KCrF4 (space group Fd-3m) was studied in PBE+U, where its cell volume per atom equals 13 Å3/atom.

Within r²SCAN+D3(BJ)-ATM, ordered Sn1.5Ge1.5N4 (space group Imm2) is found to have a cell volume per atom of 11 Å3/atom.

Within DFT-r2SCAN, PdAuSn8 (space group C222) is found to have a cell volume per atom of 25 Å3/atom.

ordered In1.5Ga1.5N2As (space group P3m1) ((10-10) in-plane biaxial strain of +0.5%) was studied in PET-OMAD-S (machine-learned potential), where its cell volume per atom equals 17 Å3/atom.

Within DFT-r2SCAN, α-Na2MoO4 is found to have a cell volume per atom of 13 Å3/atom. Measurements on Na2MoO4 (Fd-3m) find a volume of 13.50 Å³/atom (298 K, diffraction).

W4Cr (space group R-3m) ((11-20) in-plane biaxial strain of -2%) was studied in PET-OMat-S (machine-learned potential), where its cell volume per atom equals 15 Å3/atom.

NiAgCu2 (space group P4mm) was studied in DFT-r2SCAN, where its cell volume per atom equals 13 Å3/atom.

GdScO3 (space group P3m1) was studied in SevenNet-0 (machine-learned potential), where its cell volume per atom equals 13 Å3/atom. As measured, GdScO3 (Pnma) has a volume of 12.47 Å³/atom (diffraction).

Within SevenNet-0 (machine-learned potential), CoPdNi2 (space group I4/mmm) is found to have a cell volume per atom of 12 Å3/atom.

Within PBE+D3(BJ), CdSn3O4 (space group Pmm2) (at a pressure of 4.5 GPa) is found to have a cell volume per atom of 16 Å3/atom.

Within DFT-PBE, ordered YAlGe0.5Si0.5 (space group C2/m) ((100) in-plane biaxial strain of -1.5%) is found to have a cell volume per atom of 20 Å3/atom.

ordered Ga0.5Al0.5BN2 (space group P3m1) ((0001) in-plane biaxial strain of +1.5%) was studied in MACE-MPA-0 (machine-learned potential), where its cell volume per atom equals 9 Å3/atom.